Benchmark for In2Bi (P63/mmc)

Lattice constant a. Calculations give 5.406 Å with LDA, 5.403 Å with PBEsol and 5.499 Å with PBE. Measurements give 5.473 Å (hexagonal, single crystal, 150 K, single-crystal X-ray diffraction) and 5.496 Å (C7).

Debye temperature. Calculations give 124 K with r2SCAN+rVV10. Experiment gives 92 K (single crystal, calorimetric, normal-state specific heat in 0.5 T).

Lattice constant c. Calculations give 6.377 Å with LDA, 6.754 Å with PBE and 6.606 Å with PBEsol. Measurements give 6.579 Å (C7) and 6.533 Å (hexagonal, single crystal, 150 K, single-crystal X-ray diffraction).